EuZn2P2 (P-3m1) was studied in r2SCAN, where its formation energy from the elements equals -0.86 eV per atom.
Al2SiO4(OH)2 (Pnma) was studied in r2SCAN, where its unit cell dimension a equals 8.952 Å, its unit-cell edge length b equals 8.521 Å and its lattice parameter c equals 4.668 Å.
SnF4 (I4/mmm) was studied in MACE-MPA-0 (a learned potential that was trained on PBE), at its own relaxed structure and not DFT's, where its mean atomic volume equals 15.2 Å3/atom. As measured, SnF4 (I4/mmm) has a volume of 13.01 Å³/atom (diffraction).
Within PBEsol, ScNi (Pm-3m) is found to have a formation energy from the elements of -0.50 eV per atom. In the lab, ScNi (Pm-3m) shows a formation enthalpy of -89.3 kJ/mol (give or take 0.024, by direct synthesis calorimetry).
inverse spinel NiFe2O4 (Imma) was studied in r²SCAN+U, where its spin magnetic moment of Ni equals 1.65 μB and its spin magnetic moment of Fe equals 3.96 μB. As measured, NiFe2O4 (Fd-3m) has an ordered moment of 2.22 μB (for Ni, octahedral site, neutron diffraction) and an ordered moment of 4.73 μB (for Fe, octahedral site, neutron diffraction).
Within r²SCAN+D3, LiIO3 (P6_3) is found to have a formation energy from the elements of -1.04 eV per atom. In experiments on LiIO3 (P63), the formation enthalpy is -120.31 kcal/mol (298 K).
Within vdW-DF-cx, B2 ZrCo (Pm-3m) is found to have a unit cell dimension a of 3.141 Å. In experiments on it, a = 3.181 Å (CsCl type).
orthorhombic SiP (Cmc21) (on the r2SCAN+rVV10 structure) was studied in DD-RSH-CAM, where its calculated smallest direct gap equals 2.08 eV. In the lab, it shows a band gap of 1.71 eV.
otavite (CdCO3) (R-3c) was studied in optB86b-vdW, where its orientation-averaged shear modulus G equals 34.4 GPa, its isotropic Young's modulus equals 92.7 GPa, its ν_iso equals 0.346, its second-order elastic constant C11 equals 184 GPa, its second-order elastic constant C12 equals 95.8 GPa and its second-order elastic constant C13 equals 76.7 GPa.
Within PBEsol, GdCd4O(BO3)3 (Cm) is found to have a formation energy from the elements of -2.05 eV per atom.
Within B3LYP, wurtzite GaN (P6_3mc) is found to have a second-order elastic constant C33 of 387 GPa, a second-order elastic constant C44 of 101 GPa and a second-order elastic constant C66 of 118 GPa. As measured, GaN (P63mc) has a C33 of 398 GPa (wurtzite), a C44 of 105 GPa (298 K) and a C66 of 123 GPa.
FeSi-type OsSi (P213) was studied in B3LYP, where its formation energy from the elements equals -0.34 eV per atom. Measurements on it find a formation enthalpy of -65.2 kJ/mol (298 K).
Within revTPSS, Ba3ThSe7 (Imm2) is found to have a formation energy from the elements of -1.77 eV per atom.
PdIn (Pm-3m) was studied in r²SCAN+D3, where its mean atomic volume equals 17.1 Å3/atom.
Within PBE0, cadmoindite (CdIn2S4) is found to have a calculated smallest direct gap of 3.04 eV. When CdIn2S4 (Fd-3m) is measured, the smallest direct gap is 2.5 eV (300 K, reflectivity).
Within PBE0, magnetoplumbite-type BaFe12O19 is found to have a spin magnetic moment of Fe of 4.00 μB and a spin magnetic moment of O of 0.39 μB. In the lab, it shows an ordered moment of 4.27 μB (single crystal, for Fe, 4 K, single-crystal neutron diffraction).
Within r²SCAN0, SnGeS3 (P2_1/c) is found to have a mean atomic volume of 27.1 Å3/atom. In experiments on SnGeS3 (P21/c), the volume is 24.47 Å³/atom (diffraction).
Within rVV10, rock-salt LaN (Fm-3m) is found to have a formation energy from the elements of -1.42 eV per atom. In the lab, it shows a formation enthalpy of -72 kcal/mol (298 K).
NaInSe2 (R-3m) (on the r2SCAN structure) was studied in G0W0@HSE06, where its calculated smallest direct gap equals 2.61 eV.
Within HSEsol, FeBr2 (P-3m1) is found to have a spin magnetic moment of Fe of 3.61 μB. Experiment gives it an ordered moment of 4.4 μB (hexagonal, for Fe, neutron diffraction).
Within B3LYP, wolframite-type MnMoO4 is found to have a calculated band gap of 3.00 eV.
Within HSE06, Gd(NO3)(OH)2 (P2_1) (remark: in its own antiferromagnetic order) is found to have a total magnetic moment per atom of 0.00 μB/atom.
NbFeSb (F-43m) was studied in revPBE+D3, where its orientation-averaged shear modulus G equals 92.8 GPa, its isotropic Young's modulus equals 239 GPa, its ν_iso equals 0.287, its second-order elastic constant C11 equals 352 GPa, its second-order elastic constant C12 equals 104 GPa and its second-order elastic constant C13 equals 104 GPa.
ErAu2 (I4/mmm) was studied in OFR2, where its formation energy from the elements equals -0.93 eV per atom.
TlHgCl3 (Pnma) was studied in PBEsol, where its unit cell dimension a equals 9.146 Å, its unit-cell edge length b equals 4.302 Å and its lattice parameter c equals 13.870 Å. Experimentally, TlHgCl3 (Pnma) has a = 9.16, b = 4.355, c = 14.04 Å (powder X-ray diffraction, on the paper's own axes).
BiCu3S3 (P212121) was studied in B3LYP, where its formation energy from the elements equals -0.35 eV per atom. Experiment gives BiCu3S3 (P212121) a formation enthalpy of -0.3108 eV/atom (298 K, EMF).
Within r²SCANh, orthorhombic ZnAs (using the r²SCAN-relaxed structure) is found to have a calculated band gap of 1.04 eV. Experimentally, ZnAs (Pbca) has a band gap of 0.9 eV (diffuse reflectance).
Within optB86b-vdW, La5Si3 (I4/mcm) is found to have a spin magnetic moment of La of 0.00 μB.
Within B3LYP, Bi2I4O13 (P212121) (on the r2SCAN structure) is found to have a calculated band gap of 4.83 eV.
Within vdW-DF-cx, corundum-type V2O3 (R-3c) is found to have a longitudinal sound speed of 8.79 km/s, a transverse sound velocity v_t of 4.75 km/s and a T_Debye of 740 K. Experimentally, V2O3 (R-3c) has a longitudinal speed of sound of 7.517 km/s (α-Al2O3 type (trigonal), single crystal, 273 K, Hill average, ultrasonic pulse), a transverse speed of sound of 4.058 km/s (α-Al2O3 type (trigonal), single crystal, 273 K, Hill average, ultrasonic pulse) and a Debye temperature of 621.3 K (α-Al2O3 type (trigonal), single crystal, 273 K, from elastic constants, from Hill average moduli, ultrasonic pulse).
Within B3LYP, tongbaite (Cr3C2) is found to have a formation energy from the elements of 0.29 eV per atom. When it is measured, the formation enthalpy is -21.008 kcal/mol (298 K).
tetragonal zircon BiVO4 (I4_1/amd) was studied in BEEF-vdW, Reuss's bound, as under hydrostatic pressure, where its bulk modulus B equals 100 GPa. In experiments on BiVO4 (C2/c), the bulk modulus is 150 GPa.